Computed values

Calculations on chromium sulfide bromide (Pmmn) with r2SCAN+rVV10 (remark: the magnetic order is undecided) yield a maximum on-site magnetic moment of 2.78 μ_B, a magnetization of 0.52 T and a ferromagnetic stabilization energy relative to the lowest competing magnetic order of 0.0 meV per magnetic atom. Experimentally, it has an ordered moment of 3.09 μB (for Cr, at 1.8 K, by neutron diffraction, on a powder) and a saturation moment per atom of 0.9167 μB (orthorhombic layered van der Waals, single crystal, in a saturating field, magnetization).
Calculations on Cd5Co2Hf4 (P2/m) with BEEF-vdW yield an average volume per atom of 20.2 Å³ per atom.